First-principles data

compound	symmetry	case	functional	V/N [Å³/atom]	experiment
ordered Cu$_3$Sn$_{0.5}$Ge$_{0.5}$	Pmm2, #25	ε_[001] = +2%, uniaxial	PBE	13.9	-
Fe7Co	P-6m2	at 4 GPa	r2SCAN+rVV10	9.7	-
ZrNbN$_2$	Imma, #74	ε_[100] = +1%, uniaxial	r2SCAN	11.4	-
In$_3$AsSb$_2$	I$\bar{4}$m2, #119	ε$_{biax}$ = +0.75% in the (001) plane	PET-MAD-S 1.6 (machine-learned potential)	32.9	-
ScTlS$_2$	P6$_3$/mmc, #194	ε$_{biax}$ = +1% in the (10$\bar{1}$0) plane	r2SCAN	23.5	-
FeSi-type cobalt monosilicide	-	ε$_{biax}$ = -1% in the (001) plane	GFN1-xTB (tight binding)	11.4	-
CoNi$_3$Si$_8$	Pmmm, #47	ε$_{biax}$ = +1.5% in the (001) plane	PET-OMat-S (machine-learned potential)	13.3	-
baddeleyite-type titanium dioxide	-	-	PET-OMat-S+D3(BJ) (machine-learned potential)	9.7	volume 8.68 Å³/atom (diffraction)
ordered Ge$_{0.125}$Si$_{0.875}$	Cm, #8	pressure: 1 GPa	GFN1-xTB (tight binding)	22.0	-
ordered Zr$_{0.25}$Ti$_{0.75}$O$_2$	P2/m, #10	ε$_{biax}$ = +1.5% in the (100) plane	rigid-ion Morse (force field)	11.2	-
Mg$_3$Se$_2$Te	P3m1, #156	-	PBEsol	28.4	-
TaSbO$_5$	I4mm, #107	pressure: 2.5 GPa	PBEsol	18.0	-
ordered Hf$_{0.75}$Zr$_{0.25}$Se$_2$	P$\bar{1}$, #2	-	r2SCAN+D3(BJ)	25.2	-
NiCuAl2	P4/mmm	+2% uniaxial strain along [001]	PBEsol	12.3	-
Hf$_3$Ni$_2$Si$_3$	Cmcm, #63	-	SevenNet-0 (machine-learned potential)	15.3	volume 15.35 Å³/atom (diffraction)
3C-silicon carbide	-	ε_[110] = +1%, uniaxial	PET-MAD-S 1.6 (machine-learned potential)	10.4	unstrained SiC (F-43m): volume 10.35 Å³/atom (diffraction)